Calculated properties

Fe3 Ni2 [P4/mmm, tetragonal], under biaxial strain of +2.4% in the (001) plane, other dimensions fixed / DFT-PBE / magnetization M: 1.86 μB per atom [experimental value: unstrained Fe0.6Ni0.4 (alloy, Fm-3m): saturation moment per atom 1.8 μB (experimental value quoted from Swartzendruber et al.)]
Co2 Fe1 Pd1 [P4/mmm, tetragonal] / revTPSS / magnetization M: 1.64 μB per atom
Cr1 In1 O8 V2 [C2/m, monoclinic], -3% equibiaxial strain in (001) / DFT-PBEsol / magnetization M: 0.25 μB per atom
TiPtAl2 [Fm-3m] / DFT-PBE / magnetization M: 0.53 μB per atom
As1 C1 Mn3 [Pm-3m, cubic] / DFT-PBE (remark: not the ground state) / magnetization M: 0.59 μB per atom
Mn1 Rb1 Sb1 [P4/nmm, tetragonal], at the lattice parameters of CsMnSb / DFT-HSE06 / magnetization M: 0.00 μB per atom
stannite Cu2FeSnS4, +4.5% axial strain in the [110] direction / WC / magnetization M: 0.49 μB per atom
Ni3 Pt5 [Cmm2, orthorhombic], -1% equibiaxial strain in (100) / DFT-PBE / magnetization M: 0.49 μB per atom
Fe1 Ga1 I2 O2, 2D sheet / DFT-PBEsol / magnetization M: 0.00 μB per atom
Bi1 Fe2 O6 Ti1 [R3, rhombohedral], +3.38% shear, axes [11-20] and [0001] / DFT-r2SCAN (remark: not the ground state) / magnetization M: 0.90 μB per atom
Ag1 Co5 F12 [Cmmm, orthorhombic] / PBE+U / magnetization M: 0.20 μB per atom
Ge1 Mn1 O3 [R3c, rhombohedral] / DFT-PBE / magnetization M: 0.00 μB per atom
Co1 La1 O2 Te1 [Pmm2, orthorhombic] / DFT-PBE / magnetization M: 0.52 μB per atom
Fe6CoNi [P4/mmm], on the lattice of Fe6PtNi / DFT-PBEsol / magnetization M: 2.24 μB per atom
Ga1 Mn1 Pt1 [P63/mmc, hexagonal] / DFT-PBE / magnetization M: 1.10 μB per atom [experimental value: saturation moment per atom 0.8767 μB (Ni2In type, powder, 4 K, VSM magnetometry)]
KV2O5 [Pmmn] / DFT-r2SCAN / magnetization M: 0.12 μB per atom
Cs2 F12 Fe3 Na1 [C2/m, monoclinic] / PBE+U / magnetization M: 0.28 μB per atom
Bi1 Cl1 Mn1 S2 [C2/m, monoclinic], +3% equibiaxial strain in (001) / BLYP+U / magnetization M: 1.00 μB per atom
Fe1 Ni3 [Pmmn, orthorhombic], +1.5% shear, axes [100] and [001] / PW91 / magnetization M: 1.13 μB per atom [experimental value: unstrained Fe1 Ni3 (Cu3Au type, Pm-3m): saturation moment per atom 1.2 μB (0 K, ordered state)]
Ga3 Hf1 Ni12 [P4/mmm, tetragonal], +2% equibiaxial strain in (001) / DFT-r2SCAN / magnetization M: 0.15 μB per atom
Au2 Fe1 Ni1 [P4/mmm, tetragonal] / DFT (LDA) (remark: not the ground state) / magnetization M: 0.88 μB per atom
S3 Te1 V1 W1 [P3m1, trigonal] / DFT (LDA) / magnetization M: 0.00 μB per atom
Bi2 Fe1 O6 Sc1 [R3, rhombohedral], +2.25% shear, axes [11-20] and [0001] / PBEsol0 (remark: not the ground state) / magnetization M: 0.50 μB per atom
LuSmTe2 [R-3m] / DFT-PBEsol / magnetization M: 1.52 μB per atom